DFT results

## Cd5S2SeTe2 [I-4m2]
Stillinger-Weber (force field) results
single-crystal elastic constant C44: 32.26 GPa
polycrystalline Poisson's ratio ν (Hill average): 0.271
longitudinal wave speed c_L in a polycrystal: 3.936 km s⁻¹
polycrystalline transverse sound velocity: 2.207 km s⁻¹
θ_D from the mean sound velocity: 238.5 K

## Cs3LuBr6 [Fm-3m, cubic], at p = 1.5 GPa
RPBE results
conduction-band effective mass: 0.36 m₀

## AlB3N4 [Imm2, orthorhombic]
GFN1-xTB (tight binding) results
remark: doubtful: it relaxed to a cell whose proportions differ from the given one's by over 8%
harmonic average of the effective mass of holes over crystal directions: 1.351 m₀

## SiO2 [Cc, monoclinic], uniaxially strained by -2.4% along [010]
DFT-LDA results
calculated direct band gap: 5.605 eV
measured: unstrained SiO2 (P42/mnm): optical gap = 8.75 eV (single crystal, 290 K, optical absorption threshold)